Calculations on rocksalt lithium bromide in Fm3̄m, #225 with HSEsol yield a B_0 of 29 GPa. In experiments on it, the bulk modulus is 23.8 GPa (NaCl structure, 298 K, adiabatic).
With r2SCAN-L, we obtain for PbCl2-type ThS2 in Pnma a V/N of 22.6 Å3/atom. In experiments on it, the volume is 22.29 Å³/atom (diffraction).
Calculations on tetragonal trizinc diarsenide in P4₂/nmc, #137 (r2SCAN-optimized structure) with G0W0@HSE06 yield a calculated band gap of 0.80 eV. As measured, Zn3As2 (tetragonal) has a band gap of 0.93 eV (300 K).
With r²SCAN, we obtain for YGG (YGG) a unit cell dimension a of 12.285 Å. Measurements on it find a = 12.277 Å (cubic).